Simulation summary

Calculations on In<sub>3</sub>Te<sub>4</sub> in R-3m (uniaxial [1-100] strain of -0.75%) with rVV10 yield a near-Fermi-level density of states (DOS, window half-width ≈ 0.2 eV) of 0.274 states/eV per atom, an E<sub>strained</sub> − E<sub>unstrained</sub> of 0.263 meV atom⁻¹ and a tension-positive uniaxial stress of -0.359 GPa.
With OFR2, we obtain for RbKAuAs in Amm2 an electron effective mass m* of 0.32 m_0.
With r²SCAN, we obtain for Mo<sub>2</sub>Ni<sub>4</sub>Al<sub>3</sub>Ga<sub>3</sub> in I4/mmm a density of 7.700 g/cm^3, a mean nearest-neighbour (NN) spacing of 2.525 angstrom, a unit-cell edge length a of 3.895 angstrom, a unit-cell parameter c of 20.37 angstrom and a mean distance d<sub>avg</sub> of the 12 nearest atoms from the Mo site of 2.790 angstrom.
Calculations on LaLuTa<sub>2</sub>O<sub>8</sub> in C2 with r²SCAN yield an orientationally averaged effective hole mass (harmonic average) of 1.919 m_0, a highest Γ-point phonon frequency of the simulation cell of 815.2 cm⁻¹ and a mixing enthalpy with respect to C2/c LuTaO<sub>4</sub> and C2/c LaTaO<sub>4</sub> of 23.39 meV atom⁻¹.
With PBEsol+DMFT, we obtain for InRhTe<sub>2</sub> in R-3m a largest screened d-shell local moment in the paramagnetic phase of 0.000 μ_B, a highest instantaneous on-site magnetic moment of the d electrons of 1.109 μ_B and a mass enhancement m*/m of 1.014.
Calculations on 1T-niobium ditelluride with rev-vdW-DF2 yield a cell volume per atom of 27.8 A^3/atom. When NbTe2 (C2/m) is measured, the volume is 26.20 Å³/atom (diffraction).
Calculations on SbInF<sub>6</sub> in R-3 with HSE (remark: doubtful: it relaxed to a cell whose proportions differ from the given one's by over 8%) yield an electron effective mass m* of 0.50 m_0.
With HSE, we obtain for osmium monoboride in P-6m2 a calculated energy band gap of 0.00 eV.